Calculated properties

hybrid DFT (HSE06) gives Sc₃Zn₄Si₂ (P6̄2m) a bulk modulus of 98 GPa.
HSE12s predicts that ordered Cu₂GeSe₂.₅S₀.₅ (P1) has an electron effective mass of 0.13 electron masses.
MS-PBEl predicts that Fe on the Al site (5-fold site) in andalusite (Al₂SiO₅) (1 in 16) has a theoretical widest gap near the Fermi level of 1.123 eV and a theoretical gap between filled and empty levels of 1.123 eV. As measured, undoped Al2SiO5 (andalusite, Pnnm) has a band gap of 9.2 eV (300 K, normal-incidence specular reflectance).
DFT (r2SCAN) predicts that Ca₂Ir₂GaSi (P4mm) has a volume of 20 Å³ per atom.
DFT (LDA) predicts that a neutral Ir-site vacancy in Ba₂IrCu (R3m) (28-atom cell, from the pure elements) (remark: doubtful: it includes the strain energy of another functional's geometry) has a formation energy of 0.7 eV.
GW (G0W0 from HSE06) gives Cd₂AlBiO₆ (R3) (remark: doubtful) a theoretical widest gap near the Fermi level of 2.454 eV.
DFT-PBEsol predicts that LaY₂Ga₃N₆ (C2) has an energy of mixing from LaGaN2 and YGaN2 in the P3121 structure of -4.165 meV/atom.
DFT-PBEsol gives a (001)-oriented surface of ScBN₂ (C2/m) (9.8 Å film) a density of states within about 0.2 eV of the Fermi level of 0.132 states/eV per atom.
hybrid DFT (HSE06) gives Cu₂SiSeTe₂ (Cmc2₁) a theoretical band gap of 1.2 eV.
r2SCAN+SOC gives the (100) surface of Zr2TiN (Immm) (9.9 Å film) a density of states within about 0.2 eV of the Fermi level of 0.828 states/eV per atom.
r2SCAN+D3(BJ) predicts that Y₂ScH₃I₆ (Cm) has a bulk modulus of 27 GPa.
r2SCAN+D3(BJ) predicts that P substituting for S (site 1 of 3) in MoReS3Te (Pm) (16.7% P) has a lattice constant a of 5.529 Å, a lattice constant b of 3.322 Å, a lattice constant c of 6.675 Å, a mean distance from the doped site to its 3 nearest neighbours of 2.427 Å and a change in volume per atom of 0.348 %.
PET-MAD-S 1.6 (machine-learned potential) predicts that a (101̄0)-oriented surface of Mg₃Y₃Pd₂Au (P6̄2m) (19.3 Å film) has a surface energy of 1.2 J/m².
DFT-PBEsol gives a neutral Sn-site vacancy (5-fold site) in Ba₂Mg₄Sn₃Bi (P4̄m2) (30-atom cell) (remark: doubtful) a density of states within about 0.4 eV of the Fermi level of 0.322 states/eV per atom.
DFT-PBEsol gives Ga substituting for Si in PtPdSi (P4/nmm) (1 in 8) a density of states within about 0.4 eV of the Fermi level of 0.149 states/eV per atom.
hybrid DFT (HSE06) gives Al on the Ge site in La₄Ge₂As (I4̄2d) (1 in 8) a density of states within about 0.4 eV of the Fermi level of 0.600 states/eV per atom.
MACE-MPA-0 (machine-learned potential) predicts that Zr₆Bi₂SbO₆ (Fmmm) has a bulk modulus of 102 GPa.
DFT (r2SCAN) gives CsTaSBr₄ (C2) a theoretical smallest direct gap of 2.424 eV.
hybrid DFT (HSE06) gives Te on the Ga site in wurtzite gallium phosphide (1 in 18) (remark: doubtful: the moment doesn't fit the electron count, so bands are partly filled on this k-mesh) a theoretical widest gap near the Fermi level of 0.318 eV, a theoretical gap between filled and empty levels of 0.000 eV, a net spin moment of the cell of 0.750 μB and a largest spin moment on one atom of 0.186 μB. In the lab, GaP (P63mc) shows a band gap of 2.19 eV (nanostructure, film, 10 K, photoluminescence excitation).
r2SCAN+rVV10 predicts that K₂LiAgTiS₄ (P1) (remark: doubtful: the gap is so narrow that the bands may be inverted) has a hole mass (harmonic mean over directions) of 2.843 m_e.
PBEsol+D3 gives As on the Se site (2-fold site) in Na₂ZnGe₂Se₆ (Fmmm) (1 in 24) a theoretical gap between filled and empty levels of 0.210 eV.
DFT (LDA) predicts that a neutral As-site vacancy (next to 3 Ga and 1 In) in In₃Ga₃As₂Sb₄ (Cm) (36-atom cell, from the pure elements) (remark: doubtful: it includes the strain energy of another functional's geometry) has a formation energy of 2.6 eV.
AM05 gives Cu on the Ni site in Ni₂GaO₄ (I4₁/amd) (1 in 8) (remark: doubtful) a density of states within about 0.4 eV of the Fermi level of 0.558 states/eV per atom, a spin polarisation near the Fermi level of 61.80 %, a net spin moment of the cell of 9.016 μB and a largest spin moment on one atom of 1.149 μB.
PET-MAD-S 1.6 (machine-learned potential) gives ordered Ga₀.₅Al₀.₅As₀.₅Sb₀.₅ (Cm) a shear modulus (Hill average) of 24.53 GPa, a Young's modulus (Hill average) of 65.00 GPa, a Poisson's ratio (Hill average) of 0.325, a longitudinal speed of sound in a polycrystal of 4.047 km/s, a transverse speed of sound in a polycrystal of 2.060 km/s and an elastic Debye temperature of 248.8 K.